Computed values

crystal; space group; system; theory; remark; result; lab value
wurtzite InAs; P63mc; +0.8% biaxial strain in the (10-10) plane; HSE06; -; calculated energy band gap 0.36 eV; InAs (wurtzite, P63mc): band gap = 0.44 eV (nanostructure, 300 K, polarized photocurrent spectroscopy)
VMoP2 (vanadium molybdenum phosphide); P63/mmc; keeping the MnMoP2 lattice; PBEsol+DMFT; -; "largest long-lived d-shell local moment in the paramagnetic state 0.328 Bohr magnetons; maximum instantaneous local moment of a d shell 1.893 Bohr magnetons; mass enhancement m*/m 1.283"; -
AlB3N4; Cm; -; GFN1-xTB (tight binding); doubtful: it relaxed to a cell whose proportions differ from the given one's by over 8%; effective mass of electrons 0.44 m₀; -
NaHg2GaSe3S; Cm; -; PET-OMat-S (machine-learned potential); -; B0 37 GPa; -
Mg-Hf-Ti-Ag compound MgHfTiAg; P4mm; -; PET-MAD-S 1.6 (machine-learned potential); -; "VRH shear modulus G 36.73 GPa; E_VRH 95.13 GPa; elastic tensor component C11 142.8 GPa; elastic tensor component C12 22.39 GPa; elastic tensor component C13 68.27 GPa; elastic tensor component C33 92.69 GPa"; -
Ta-Au-Pd compound TaAu2Pd; Pmmn; -; PET-OMat-S (machine-learned potential); -; E_form -0.23 eV/atom; -
CsKLaBiSe4; P2/m; -; AM05; doubtful; effective mass of electrons 0.30 m₀; -
ordered In0.8Al0.1Ga0.1P0.6As0.4; C2; -; r2SCAN; -; mean As-site bond distance (CN = 4) 2.584 Å; -
TiSiSe; P4/nmm; keeping the ZrSiSe lattice; PET-OMAD-S (machine-learned potential); -; softest optical mode frequency at q = 0 (negative if unstable) 100.1 cm^-1; -
Sr2IrGe; R3m; -; HSE06; doubtful; average Fermi velocity 4.257 10⁵ m/s; -
CuCaAlSe3 (copper calcium aluminum selenide); Cm; -; r2SCAN; -; E_form -1.13 eV/atom; -
Sm-Mn-Sn compound SmMn2Sn2; I4/mmm; keeping the SmMn2Ge2 lattice; PBEsol+U; -; calculated energy band gap 0.00 eV; -
Ag3InGa2Se6 (silver indium gallium selenide); I-4; -; SOGGA11; doubtful: it includes the strain energy of another functional's geometry; E_form -0.33 eV/atom; -
C27H20OS2; P-1; -; r²SCAN+D3(BJ); -; E_form -0.05 eV/atom; -
V-Cu-Ni compound V12Cu3Ni; I4/mmm; -; HSE12s; -; V/N 12.6 Å3/atom; -
Th4N2Sb2SO; C222; -; MACE-MPA-0 (machine-learned potential); -; B0 81 GPa; -
chalcopyrite silver aluminum disulfide; -; -; r2SCAN; -; V/N 21.2 Å3/atom; volume = 20.80 Å³/atom (diffraction)
Mo-Cu compound MoCu; R-3m; -; HISS; -; "density of states within about 0.2 eV of the Fermi energy 0.560 states/eV per atom; average Fermi velocity 7.662 10⁵ m/s"; -
ZrCrSb; Pnma; +1.6% uniaxial strain along [010]; SevenNet-l3i5 (machine-learned potential); -; "E(ε) − E(0) 0.568 meV atom⁻¹; longitudinal stress in uniaxial tension (+) or compression (−) 0.603 GPa"; -
La6Pt2Au; P-31m; -; vdW-DF3-opt1; -; E_form -0.56 eV/atom; -
SrCa3Ir2Ag2N2; Fmmm; -; WC; -; density of states within about 0.2 eV of the Fermi energy 0.422 states/eV per atom; -
Sr3Zn4Si2 (strontium zinc silicide); C2/m; (001) biaxial strain, ε = +0.75%; r2SCAN; -; "longest Sr–neighbour distance in the first coordination sphere 3.462 Å; out-of-plane strain ε⊥ for the (001) orientation -0.402 %"; -
CH4N2S; Pmc21; -; rVV10; -; calculated direct band gap 3.139 eV; -
Ba2BiSbO6; Cm; -; B3PW91; -; calculated energy band gap 1.70 eV; -
α-Y2Si2O7; P-1; +0.5% uniaxial strain along [001]; PBEsol; -; calculated energy band gap 4.75 eV; -
MnO4 (manganese oxide); P2/m; collinear AFM, moments changing sign from one (001) plane to the next; rev-vdW-DF2; -; calculated energy band gap 0.00 eV; -
U-Hf compound U2Hf; P6/mmm; -; PET-OMat-S (machine-learned potential); -; B0 97 GPa; -
Ti-Ni compound TiNi5; C2/m; -; LDA; doubtful: it includes the strain energy of another functional's geometry; E_form -0.31 eV/atom; -
TlBiTe; Pnma; -; TASK; -; calculated energy band gap 0.00 eV; -
RuInO4 (ruthenium indium oxide); P21/c; (001) biaxial strain, ε = -1.5%; r2SCAN; -; "density of states within about 0.4 eV of the Fermi energy 0.227 states/eV per atom; spin polarization around the Fermi energy 50.66 %; largest local magnetic moment (spin contribution) 1.931 Bohr magnetons; E(ε) − E(0) 4.892 meV atom⁻¹; ⟨σ∥⟩ (tension positive) -4.191 GPa"; -
ScB12 (scandium dodecaboride); Fm-3m; -; HSE06; -; density of states within about 0.4 eV of the Fermi energy 0.066 states/eV per atom; -
Sc-Cu-Al compound Sc5Cu4Al; P4/mmm; ε_[100] = +3%, uniaxial; PBEsol; -; "density of states within about 0.2 eV of the Fermi energy 0.710 states/eV per atom; E(ε) − E(0) 3.608 meV atom⁻¹; longitudinal stress in uniaxial tension (+) or compression (−) 2.173 GPa"; -